According to MACE-MPA-0 (machine-learned potential), PtAgNi2Al4 (Amm2) has a volume of 14 Å³ per atom.
At the PET-OMat-S (machine-learned potential) level, VNi4S4 (I-42m, #121) shows a volume of 15 Å³ per atom.
At the r2SCAN+D3(BJ) level, As2SeS2O2 (C2/c, #15) shows a volume of 19 Å³ per atom.
At the rev-vdW-DF2 level, InSb2Se4 (Cm, #8) (ordered, space group R3m) shows a density of states within about 0.4 eV of the Fermi level of 0.376 states/eV per atom and an energy relative to the C2/m order with 40% unlike pairs of 19.22 meV/atom.
At the r²SCAN level, ScGaNb2O8 (P-1, #2) (+1.5% (010) biaxial strain) shows a lattice constant a of 4.795 Å, a lattice constant b of 5.558 Å, a lattice constant c of 10.20 Å, a density of 5.234 g/cm³, a mean distance to the nearest neighbour of 1.940 Å and a shortest distance from Ga to its first shell of neighbours of 1.973 Å.
At the MACE-MPA-0 (machine-learned potential) level, SrMg2As2O8 (R-3, #148) shows a formation energy of -2.2 eV per atom.
According to r²SCAN, Al3B3N4As2 (P3m1) has a volume of 11 Å³ per atom.
At the r²SCAN level, ordered CdSe0.5Te0.5 (P4/nmm, #129) (uniaxial [100] strain of +1.5%) shows a volume of 26 Å³ per atom.
According to HSE, LuAuP2 (P4/nmm, #129) has a density of states within about 0.2 eV of the Fermi level of 0.190 states/eV per atom.
According to PET-OMat-S (machine-learned potential), ScTiPt (P-62m, #189) (remark: without LO-TO splitting) has a highest zone-center phonon frequency of 293 cm⁻¹.
At the PET-MAD-S 1.6 (machine-learned potential) level, KBaHgBi (F-43m, #216) shows a longitudinal speed of sound in a polycrystal of 2.524 km/s, a transverse speed of sound in a polycrystal of 1.475 km/s and an elastic Debye temperature of 145.2 K.
According to MACE-MPA-0 (machine-learned potential), Ti2Sn (P63/mmc, #194) has a volume of 18 Å³ per atom. Measurements on Ti2Sn (P63/mmc) find a volume of 17.81 Å³/atom (diffraction).
At the CAM-B3LYP level, SC16 GaAs (uniaxial [111] strain of -1.5%) shows a volume of 21 Å³ per atom. Experiment gives unstrained GaAs (F-43m) a volume of 22.59 Å³/atom (diffraction).
At the GGA-PBEsol level, Zr3Au5 (P4/mmm) shows a volume of 19 Å³ per atom.
At the HSE level, Li2RaGeSe4 (I-42m, #121) shows a lattice constant a of 7.031 Å, a lattice constant c of 8.657 Å, a density of 4.878 g/cm³, a mean distance to the nearest neighbour of 2.561 Å, a shortest distance from Ra to its first shell of neighbours of 3.363 Å and a longest distance from Ra to its first shell of neighbours of 3.506 Å.
According to B1WC, NaCd2InS4 (Pmm2, #25) has a theoretical band gap of 1.6 eV.